Task: estimate the PET-MAD-S 1.6 (machine-learned potential) result for SnSi7 in P3m1.
Answer: volume per atom 21.8 Å3/atom

Q: What does SevenNet-0 (machine-learned potential) give for monoclinic FeNiSi2 in P2_1 (+1% [100] uniaxial strain)?
A: The volume per atom is 11.3 Å3/atom.

Task: estimate the PBE+D3(BJ) result for monoclinic Br8PTa in P2/m.
Answer: volume per atom 28.9 Å3/atom

Task: estimate the DFT (PBEsol) result for tetragonal Cs3NbO8 in I-42m.
Answer: volume per atom 18.7 Å3/atom

Q: What does optB86b-vdW give for zinc-blende SiGe in F-43m (-1% uniaxial strain along [111])?
A: The volume per atom is 21.4 Å3/atom.

Q: What does DFT (PBEsol) give for hexagonal N2NbTi in P-6m2 (2 GPa)?
A: The volume per atom is 9.8 Å3/atom.

Measurements on Ru (P63/mmc) find a volume of 13.57 Å³/atom (diffraction).
Q: What does DFT (PBEsol) give for bcc Ru?
A: The volume per atom is 13.7 Å3/atom.

Task: estimate the rigid-ion Morse (force field) result for Si2GeO6 in C222.
Answer: volume per atom 14.9 Å3/atom

Task: estimate the rev-vdW-DF2 result for orthorhombic CdHg2Te4Zn in Pmm2 (+2.4% [001] uniaxial strain).
Answer: volume per atom 34.8 Å3/atom

Q: What does DFT (PBE) give for orthorhombic Cr2Hf3Sn6 in Pmmn?
A: The volume per atom is 21.4 Å3/atom.

Task: estimate the DFT (PBEsol) result for Li5NCl2 in R-3m (at 6 GPa).
Answer: volume per atom 11.8 Å3/atom

Task: estimate the DFT (r2SCAN) result for cubic CaFeH6Mg in F-43m.
Answer: volume per atom 8.3 Å3/atom

Task: estimate the DFT (PBEsol) result for orthorhombic O6Pb2SnTi in Pmm2 (4 GPa).
Answer: volume per atom 12.8 Å3/atom

Q: What does PET-MAD-S 1.6 (machine-learned potential) give for triclinic AlAsBSb in P1?
A: The volume per atom is 20.8 Å3/atom.

Q: What does DFT (PBEsol) give for Pt5Pd3Si8 in Pm (at 4.5 GPa)?
A: The volume per atom is 14.4 Å3/atom.

Task: estimate the WC result for tetragonal MoO6W in P4mm.
Answer: volume per atom 13.9 Å3/atom

Q: What does CHGNet 0.3.0 (machine-learned potential) give for hexagonal Co6Ge6Ti in P6/mmm?
A: The volume per atom is 13.0 Å3/atom.

Q: What does SevenNet-l3i5+D3(BJ) (machine-learned potential) give for MgCd2HgSe4 in Cm?
A: The volume per atom is 28.3 Å3/atom.

Q: What does PET-MAD-S 1.6+D3(BJ) (machine-learned potential) give for rhombohedral Bi4S3Te3 in R3m (+2% [1-100] uniaxial strain)?
A: The volume per atom is 30.1 Å3/atom.

Q: What does LAK give for trigonal As3In6N2Sb in P3m1?
A: The volume per atom is 26.2 Å3/atom.

Task: estimate the PBE+D3(BJ) result for rhombohedral Cd2IP in R3m.
Answer: volume per atom 31.1 Å3/atom

Experiment gives F4Te (P212121) a volume of 16.07 Å³/atom (diffraction).
Q: What does PBE+D3(BJ) give for orthorhombic F4Te in P2_12_12_1?
A: The volume per atom is 16.0 Å3/atom.

Q: What does PET-OMat-S (machine-learned potential) give for cubic BiFeV in F-43m?
A: The volume per atom is 17.4 Å3/atom.

Q: What does GFN1-xTB (tight binding) give for orthorhombic Al3As2InP2 in Pmm2 (biaxial ε∥ = -1.5%, (010) plane)?
A: The volume per atom is 22.3 Å3/atom.

Q: What does DFT (PBEsol) give for orthorhombic O8PbSi2Sn in Imm2 (5 GPa)?
A: The volume per atom is 10.2 Å3/atom.

Task: estimate the MACE-MPA-0+D3(BJ) (machine-learned potential) result for In2GaAlO6 in R3 (+2% uniaxial strain along [0001]).
Answer: volume per atom 10.9 Å3/atom

Experiment gives Cl6Cs2LiY (Fm-3m) at ambient pressure a volume of 28.82 Å³/atom (diffraction).
Q: What does DFT (PBE) give for elpasolite Cl6Cs2LiY (1.5 GPa)?
A: The volume per atom is 28.0 Å3/atom.

Experiment gives Cu3SbS4 (I-42m) a volume of 19.55 Å³/atom (diffraction).
Q: What does DFT (PBEsol) give for famatinite Cu3SbS4 in I-42m?
A: The volume per atom is 19.0 Å3/atom.

Q: What does revTPSS give for trigonal InN2Sc in P3m1?
A: The volume per atom is 15.2 Å3/atom.

Task: estimate the DFT (PBE) result for tetragonal NaW7 in P-4m2 (biaxial ε∥ = +1.5%, (110) plane).
Answer: volume per atom 16.8 Å3/atom

Q: What does PET-OMat-S (machine-learned potential) give for NiCu2 in Fm-3m?
A: The volume per atom is 13.6 Å3/atom.

Task: estimate the SevenNet-l3i5 (machine-learned potential) result for monoclinic GeO8Si2Sn in C2 (-1% [100] uniaxial strain).
Answer: volume per atom 16.2 Å3/atom